Calculated properties

1. Ba4GaTaO8 in C2/m, No. 12, +2.4% uniaxial strain along [100]: r2SCAN calculated band gap E_g 3.54 eV
2. rubidium lead bromide in Pm-3m, No. 221, on the lattice of RbCdBr3: PBE+D3(BJ) calculated band gap E_g 0.55 eV
3. diplatinum silicide in I4/mmm, No. 139, -1% biaxial strain in the (001) plane: PBE calculated band gap E_g 0.00 eV
4. PtAuIn2Ge2 in R-3m, No. 166, -1.6% uniaxial strain along [11-20]: PBE calculated band gap E_g 0.00 eV
5. magnesium sulfate in Cmcm, No. 63, +5.4% shear strain between [010] and [100]: HSE06@PBE calculated band gap E_g 7.48 eV
6. monoclinic zinc tungstate, +0.5% biaxial strain in the (001) plane: mBJ calculated band gap E_g 3.75 eV
7. MgZnO2 in P3m1, +1.5% biaxial strain in the (11-20) plane: HSE06@PBE calculated band gap E_g 3.34 eV [experiment: Mg0.5Zn0.5O (alloy): band gap = 4.5 eV (film, metastable solid solution)]
8. rutile titanium dioxide in P4_2/mnm, No. 136, -1% uniaxial strain along [100]: PBEsol calculated band gap E_g 1.85 eV [experiment: unstrained TiO2 (P42/mnm): band gap = 2.98 eV (powder, diffuse reflectance)]
9. Si2CGe in R3m, No. 160, +1.6% biaxial strain in the (0001) plane: GFN1-xTB (tight binding) calculated band gap E_g 0.00 eV
10. GeSi5N8 in Pm, No. 6: HSE06@PBE calculated band gap E_g 5.42 eV
11. HfSnSSe3 in P3m1: LDA calculated band gap E_g 0.19 eV
12. zirconia in C2/m, No. 12: PBEsol0 calculated band gap E_g 6.78 eV [experiment: ZrO2 (phase not stated): band gap = 5.8 eV (gate oxide)]
13. ZrSn3S8 in C2/m, No. 12, -0.5% uniaxial strain along [010]: PBE0@PBE (remark: doubtful: the k-points may have missed a band edge, or a crossing of bands) calculated band gap E_g 1.58 eV
14. HZO in Pc, No. 7, -0.5% biaxial strain in the (001) plane: HSE06@PBE calculated band gap E_g 5.99 eV
15. LiLu4AlS8 in F-43m, No. 216, on the lattice of LiLu4AlSe8: PBE calculated band gap E_g 1.38 eV
16. ScAsSe2Te, sheet: PBE calculated band gap E_g 0.30 eV